Calculated properties

According to LDA, BaSrAuAs in F-43m has a ΔH_f of -0.96 eV/atom.
At the PBEsol level, Ti3FeAl4 in #123 shows a softest optical mode frequency at q = 0 (negative if unstable) of 109.8 cm-1.
According to PBEsol, NaO (sodium peroxide) in #71 has a harmonic average of the effective mass of holes over crystal directions of 2.765 m_0, a Hill-averaged shear modulus G_H of 25.82 GPa, a polycrystalline Young's modulus (Hill) of 65.82 GPa, a Poisson's ratio ν_H in the Hill approximation of 0.275 and a v_L (polycrystal) of 5.803 km/s.
At the LDA level, TlHfS2Cl in #11 (remark: doubtful: it includes the strain energy of another functional's geometry) shows a ΔH_f of -1.41 eV/atom.
According to HISS, Al3As2Sb in #186 has a theoretical electronic band gap of 1.66 eV.
According to LDA, Mg8Cu2AlZn in P422 has a ΔH_f of -0.05 eV/atom.
In the lab, TiO2 (rutile, P42/mnm) at ambient pressure shows a highest zone-centre phonon of 826 cm⁻¹ (Raman). At the HSE06 level, ramsdellite titanium dioxide in #62 (at 10 gigapascals) (remark: without LO-TO splitting) shows a highest optical phonon frequency at Γ of 938 cm-1.
According to BEEF-vdW, Rb3K3OS2 in #42 has a theoretical direct gap E_g,dir of 1.341 eV.
Experiment gives BaLa0.5Nb0.5O3 (alloy) a static permittivity of 45 (ceramic, microwave frequency). At the r²SCAN level, Ba2LaNbO6 in #87 shows a static ε_r of 52.0.
At the PET-OMAD-S (machine-learned potential) level, Ta3TiW4 in #123 shows a bulk modulus B_0 of 218 GPa.
At the r2SCAN+SOC level, Pb7S5Se2 in R-3m shows a ΔH_f of -0.57 eV/atom.
At the PET-OMAD-S (machine-learned potential) level, Y10PN in #10 shows a softest optical mode frequency at q = 0 (negative if unstable) of 35.31 cm-1.
According to LDA, YMn2Pb2 in #139 (remark: not the ground state) has a volume per atom of 20.2 Å³ per atom.
According to LDA, Ni2Cu in P-3m1 has a D(E) averaged from about 0.4 eV below to about 0.4 eV above E_F of 1.406 states/eV per atom, a spin polarization ratio near the Fermi energy of -35.42 % and a maximum local spin moment of 0.379 Bohr magnetons.
At the r²SCAN level, Cd2HgZn3S6 in #156 (-1% (10-10) biaxial strain) shows a softest optical mode frequency at q = 0 (negative if unstable) of 21.58 cm-1.
Measurements on MgSe (zinc blende, F-43m) find a band gap of 4.05 eV (300 K). At the mTASK level, MgSe in R3m shows a theoretical electronic band gap of 5.78 eV.
At the r²SCAN level, MgPb3Sn2Se6 in P3m1 shows a volume per atom of 27.3 Å³ per atom.
According to MS-PBEl, BAl4PSb4 in #160 has a volume per atom of 25.7 Å³ per atom.
According to r²SCAN, CaHg in #63 has a D(E) averaged from about 0.2 eV below to about 0.2 eV above E_F of 0.775 states/eV per atom and a ⟨v_F⟩ of 4.370 10⁵ m/s.
At the r²SCAN level, ordered Ag2Si0.5Ge0.5S3 in #8 shows a ΔH_f of -0.37 eV/atom.
According to MACE-MPA-0+D3(BJ) (machine-learned potential), RbSbO2 in #15 has a volume per atom of 20.9 Å³ per atom.
At the HSE12s level, La3Rh2In3 in #189 (at the lattice parameters of Sc3Rh2In3) shows a D(E) averaged from about 0.2 eV below to about 0.2 eV above E_F of 0.626 states/eV per atom.
According to B3PW91, MgHg3S2Te2 in R3m (+2% biaxial strain in the (0001) plane) has a theoretical electronic band gap of 0.35 eV.
At the OFR2 level, IrRhCdPb in #216 shows a ΔH_f of 0.13 eV/atom.